Computed values

monoclinic Ga2Al2N3P in Pm by PBEsol -> calculated smallest direct gap 0.273 eV
rhombohedral ordered PbS0.75Se0.25 in R-3m, (0001) biaxial strain, ε = -2% by PBE0 -> calculated band gap 0.9 eV
cubic Ru3HgC in Pm-3m, under uniaxial strain of -3% in the [110] direction by rev-vdW-DF2 -> calculated band gap 0.0 eV
orthorhombic FeCoB2 in Pmc21, (001) biaxial strain, ε = -2.4% by PET-OMat-S (machine-learned potential) -> energy relative to the unstrained cell 13.64 meV/atom, mean in-plane stress, positive in tension -11.80 GPa
Sc2InAlO6 in R3 by PBE (remark: without LO-TO splitting) -> highest zone-center phonon frequency 639 cm-1
orthorhombic Al3PAs2 in Cmc21, under uniaxial strain of +1.5% in the [010] direction by PBEsol -> static dielectric constant 11
monoclinic Hg4Cr2As3I3 in Pm, (100) biaxial strain, ε = +1.5% by PET-OMat-S (machine-learned potential) -> volume 34 Å³/atom
hexagonal zinc germanium nitride in P-6m2 by PBE+D3(BJ) -> formation energy 0.7 eV/atom
trigonal SnSi5C6 in P3m1, at a pressure of 15 GPa by GFN1-xTB (tight binding) -> volume 11 Å³/atom
trigonal Ge2As2Te5 in P-3m1, P-3m1 ordered phase, 43% dissimilar pairs by PBEsol (remark: doubtful: it includes the strain energy of another functional's geometry) -> energy relative to the P-3m1 order with 29% unlike pairs 2.483 meV/atom
ZrMoS5 in Pm by PBE (remark: doubtful: the cell's symmetry or starting geometry may have kept it from a lower structure) -> shortest distance from Mo to its first shell of neighbours 2.185 Å, longest distance from Mo to its first shell of neighbours 2.557 Å
hcp Ru in P63/mmc by r2SCAN+rVV10 -> volume 13 Å³/atom; vs expt.: volume = 13.57 Å³/atom (diffraction)
orthorhombic Ti3Pt3Ga2B in Amm2 by PET-OMat-S (machine-learned potential) -> volume 15 Å³/atom
HfSeTe in P-6m2, on the lattice of MoSeTe by LDA -> calculated band gap 0.0 eV
tetragonal Lu2MgSnO6 in P4/mmm by MACE-MPA-0 (machine-learned potential) -> lowest optical phonon at the zone centre (negative if imaginary) -240.8 cm⁻¹
molybdenum diselenide, 2D sheet by PBE -> calculated band gap 1.4 eV
wurtzite aluminum antimonide, (10-10) biaxial strain, ε = -0.75% by HSE06@PBE -> calculated band gap 1.5 eV; vs expt.: unstrained AlSb (phase not stated): band gap = 1.65 eV (77 K, indirect)
monoclinic ordered SnTe1.5S0.5 in Cm, (010) biaxial strain, ε = -3% by r2SCAN+D3(BJ) -> longest distance from Te to its first shell of neighbours 3.642 Å, strain normal to the (010) plane 2.785 %
trigonal KLaH2 in P-3m1 by PBE (remark: doubtful) -> density of states within about 0.2 eV of the Fermi level 0.323 states/eV per atom
Sn2GeSe6 in P-31m, -1.2% biaxial strain in the (0001) plane by r2SCAN+D3(BJ) -> volume 25 Å³/atom
trigonal ordered Cs0.5Na0.5I in P-3m1 by HSE06@PBE -> calculated smallest direct gap 4.426 eV
rhombohedral GaAl4P4As in R3m by LDA -> hole mass (harmonic mean over directions) 0.309 m_e
monoclinic ordered Sn1.5Ge1.5N4 in Pm, (001) biaxial strain, ε = +2.25% by HSE03 -> calculated smallest direct gap 1.790 eV
monoclinic Pd3Co in C2/c by LDA -> density of states within about 0.2 eV of the Fermi level 1.212 states/eV per atom, spin polarisation near the Fermi level -65.39 %, largest spin moment on one atom 1.972 μB; vs expt.: Pd3Co (phase not stated): ordered moment = 1.92 μB (for Co, neutron diffraction)